MgCd2ZnTeS3 [P1] by GLLB-SC → mean electron effective mass 0.20 m_e
BaThTe₄ [C2/m, #12] by MACE-MPA-0 (machine-learned potential) → formation energy -1.27 eV/atom
GaAlO3 [R-3], (11-20) surface, 4.9 Å film by DFT-PBE → surface energy 1.49 J/m2
SiSn [Imm2, #44], Mg atom occupying a Si lattice site (site 2 of 3), 1 out of 15 by DFT-PBEsol (remark: doubtful: it relaxed to a cell whose proportions differ from the given one's by over 8%) → substitution energy 0.57 eV
WAl₅ [P6₃22, #182] by revPBE → density of states within about 0.4 eV of the Fermi level 0.186 states/eV per atom
SrCaTe2 [P4/mmm], (110) surface, 16.2 Å film by PBEsol+D3(BJ) → surface energy 0.62 J/m2
Bi₂Sb₂Se₃Te₃ [P-1, #2], P atom occupying a Se lattice site (3-fold site), 1 out of 9 by DFT (LDA) (remark: doubtful: it includes the strain energy of another functional's geometry) → substitution energy 1.30 eV
Heusler TiFe₂Sn by DFT-PBEsol → lattice constant a 5.960 Å, density 8.729 g/cm³, mean distance to the nearest neighbour 2.581 Å, shortest distance between two atoms 2.581 Å; vs experimental value: a = 6.065 Å (L2_1 full Heusler, 300 K, synchrotron powder XRD)
GeSi7C4 [P3m1] by rev-vdW-DF2 → lattice constant a 3.219 Å, lattice constant c 17.38 Å
Sb2Se3 [Pnma], sheet, 2 layers by PBE+D3(BJ) (remark: doubtful) → mean electron effective mass 0.19 m_e
GeSi₂C₂Sn [P3m1, #156], neutral C vacancy (next to 4 Si), 24-atom simulation cell, with respect to the elemental phases by PET-OMAD-S (machine-learned potential) → formation energy -0.47 eV
KHg₂, slab model of the (110) surface, ca. 9 Å thick, outermost mercury exchanged for zinc by WC (remark: doubtful) → density of states within about 0.2 eV of the Fermi level 0.379 states/eV per atom